First-principles data

In₃Ga₅P₂As₆ (R3m); LDA; calculated electronic band gap 0.00 eV
Pt₂MgGa (P4/mmm), with the lattice vectors of Pt₂AgGa; LAK (remark: doubtful); mean Fermi speed 9.518 10⁵ m/s
Sn4Te3Se (C2); optB86b-vdW; density of states within about 0.2 eV of the Fermi energy 0.280 states/eV per atom
TiCrRu₂Ir₄ (P4/mmm); HSE06; enthalpy of formation -0.26 eV atom⁻¹
Sc₂S₂Te (Immm), +4.5% biaxial strain parallel to (100); HSE06; calculated electronic band gap 1.41 eV
FeGa₂Te₄ (P4̄2m), uniaxial strain ε = -1.2% along [001]; HSE06 (remark: not the ground state); net magnetization 0.57 μB per atom
La2IrTe (R-3m); PBEsol; elastic stiffness constant C13 54.14 GPa; elastic stiffness constant C33 106.6 GPa; elastic stiffness constant C44 37.09 GPa; Voigt-Reuss-Hill Poisson ratio ν_VRH 0.310; longitudinal wave velocity of the polycrystalline aggregate 3.618 km s⁻¹; transverse acoustic velocity vT in polycrystalline form 1.897 km s⁻¹
NbF₂Cl₂ (P2/c), pressure: 4.5 GPa; HSE06+D3(BJ); calculated electronic band gap 0.00 eV
CaScCu₂Si₂ (P3̄m1), with the lattice vectors of CaScCu₂Ge₂; HSE06; lowest q = 0 optical phonon frequency ν_opt (minus sign if imaginary) 92.76 cm⁻¹
MgTe (F4̄3m), +2.25% shear, axes [001] and [110]; HSE06; calculated direct band gap 3.202 eV; vs lab value: unstrained MgTe (F-43m): band gap = 3.67 eV (2 K)
ordered Sn₀.₁₂₅Ge₀.₁₂₅Si₀.₇₅ (P3m1); AM05 (remark: doubtful: it includes the strain energy of another functional's geometry); enthalpy of formation 0.09 eV atom⁻¹
GaAlB₂P₄ (Amm2), with the lattice vectors of GaAlB₂As₄; HISS+SOC; calculated direct band gap 2.053 eV
alpha-CuInSe₂, pressure: 4 GPa; r2SCAN; volume 23.2 A^3/atom; vs lab value: CuInSe2 (I-42d) at ambient pressure: volume = 24.24 Å³/atom (diffraction)
L12 TiIr3 (Pm-3m); r2SCAN; volume 14.3 A^3/atom; vs lab value: volume = 14.21 Å³/atom (diffraction)
CsAuF₄ (Immm); BEEF-vdW; enthalpy of formation -1.90 eV atom⁻¹
Ag₂SnSb (R3̄m); PBEsol (remark: without LO-TO splitting); ω_max(Γ) 125 cm⁻¹